beta-indium monoselenide (space group P6$_{3}$/mmc); HSE06 with spin-orbit coupling; calculated band gap 1.2 eV [measured: band gap = 1.27 eV (300 K, optical absorption)]
tetragonal Mg$_{8}$Be$_{8}$PbSn$_{15}$P$_{32}$ (space group I$\bar{4}$); an optimally tuned hybrid with spin-orbit coupling; calculated band gap 1.6 eV
orthorhombic K$_{2}$PdAs$_{2}$ (space group Cmcm); HSE06; calculated band gap 0.0 eV
rhombohedral Li$_{3}$Ni$_{2}$ (space group R$\bar{3}$m); PBEsol; calculated band gap 0.0 eV
triclinic Ca$_{2}$Zr$_{3}$O$_{8}$ (space group P$\bar{1}$); LAK; calculated band gap 4.2 eV
Ca2FeAlO5 (space group P21/m); r²SCAN+U; calculated band gap 2.5 eV
orthorhombic ScTi$_{15}$O$_{32}$ (space group Amm2); r²SCAN+U; calculated band gap 0.0 eV
CsRbCa2TiTa2O10 (space group P21); r2SCAN; calculated band gap 3.3 eV
orthorhombic MgCd$_{3}$Te$_{4}$ (space group Pmn2$_{1}$); HSE06; calculated band gap 2.0 eV
triclinic CuHf$_{3}$V$_{8}$O$_{24}$ (space group P$\bar{1}$); PBE0; calculated band gap 3.2 eV
monoclinic Li$_{4}$ZnGe$_{2}$Te$_{3}$S$_{4}$ (space group C2); HSE06; calculated band gap 2.3 eV
monoclinic Cr$_{2}$Ge$_{3}$O$_{12}$ (space group C2/c); HSE06; calculated band gap 2.4 eV